| formula | symmetry | system | functional | remark | result | lab value |
|---|---|---|---|---|---|---|
| HoAlGeO | P4/nmm | - | DFT-r2SCAN | - | ρ_calc 6.68 g/cc; decomposition energy (negative if stable) 65 meV per atom | - |
| rhombohedral Zr2Te3Br | R3m, rhombohedral | - | rev-vdW-DF2 | - | E_f -1.0 eV/atom | - |
| hexagonal CdNaP | P63/mmc, hexagonal | - | r2SCAN+rVV10 | - | highest hole effective mass in any crystal direction 2.86 m₀; vertical energy spacing from the valence band edge to the next band below 0.00 eV; smallest vertical gap to the next band up among states near the conduction band edge 0.23 eV; minimum VB1–VB2 splitting over states near the VBM 0.00 eV; mean effective mass m* of the heavier charge carrier 0.40 m₀; contrast between the preferred directions of electrons and holes 2.8 | - |
| monoclinic CoZnNa2F6 | C2/m, monoclinic | - | r2SCAN+U | - | ρ_calc 4.17 g/cc; decomposition energy (negative if stable) 15 meV per atom | - |
| rhombohedral Pb3Li13 | R-3m, rhombohedral | - | r2SCAN, from the Fermi surface | - | mean free-carrier plasma frequency ωpl 3.17 eV | - |
| orthorhombic VNa2Br2Cl2 | Cmmm, orthorhombic | - | r2SCAN+U+rVV10, averaged at 300 K | - | average effective mass of holes 19.84 m₀ | - |
| elpasolite AlNaK2F6 | - | - | DFT-r2SCAN | - | volume 13 Å³/atom | volume = 13.36 Å³/atom (diffraction) |
| orthorhombic In2BaTe4 | C222, orthorhombic | - | DFT-HSE06 | - | calculated minimum direct band gap 1.77 eV | - |
| trigonal Al2YbC2 | P-3m1, trigonal | - | DFT-r2SCAN | - | ρ_calc 6.64 g/cc; decomposition energy (negative if stable) -50 meV per atom; cohesive energy 5.32 eV/atom; DOS at the Fermi level 0.57 per eV per atom | - |
| monoclinic Cs2GeOSe2 | C2/m, monoclinic | - | DFT-HSE06 | - | calculated minimum direct band gap 3.38 eV | - |
| orthorhombic In2PdBa | Cmcm, orthorhombic | - | DFT-r2SCAN | - | E_f -0.7 eV/atom | - |
| GeBrF | Pnma | - | rev-vdW-DF2 | - | volume 25 Å³/atom | - |
| Cs2LaAcO4 | P-3m1 | - | DFT-r2SCAN | without LO-TO splitting | highest optical phonon frequency at Γ 416 1/cm | - |
| rhombohedral LuTlSe2 | R-3m, rhombohedral | - | DFT-HSE06 | - | calculated minimum direct band gap 2.51 eV | - |
| hexagonal CdCN2 | P63/mmc, hexagonal | - | DFT-r2SCAN | - | magnetic moment 0.0 μB per atom | - |
| trigonal WNbLiO6 | P3, trigonal | - | DFT-HSE06 | - | calculated minimum direct band gap 4.35 eV | - |
| triclinic Sn2CaF6 | P-1, triclinic | - | r2SCAN+rVV10 | - | volume 16 Å³/atom | volume = 16.73 Å³/atom (diffraction) |
| orthorhombic Ba2NaO | Cmme, orthorhombic | wavelength: 633, thickness: 10 | r2SCAN+rVV10, from the optical spectrum | - | intraband plasma energy ħω_p 2.41 eV | - |
| cristobalite-type BPO4 | I-4 | - | a fit to the RPA's screening (on r2SCAN's bands) | - | inverse screening length 1.47 Å⁻¹ | - |
| monoclinic V2CaO6 | C2/m, monoclinic | - | G0W0 with spin-orbit coupling | - | calculated band gap Eg 4.3 eV | - |
| KNbMoO6 | P1 | - | DFT-r2SCAN | - | ρ_calc 4.37 g/cc; decomposition energy (negative if stable) 14 meV per atom; cohesive energy 5.82 eV/atom | - |
| rhombohedral Ga2S3 | R-3m, rhombohedral | - | r2SCAN, of the electrons alone | - | birefringence Δn 0.366; index of refraction 2.894 | Ga2S3 (β, monoclinic, Cc): size of the birefringence = 0.0239 (single crystal) |
| tetragonal CdAu2Y2 | P4/mbm, tetragonal | - | DFT-r2SCAN | - | volume 23 Å³/atom | - |
| CoPtO2 | R-3m | - | r2SCAN+U | - | calculated band gap Eg 0.0 eV | band gap = 0 eV (delafossite 3R, metallic, no gap) |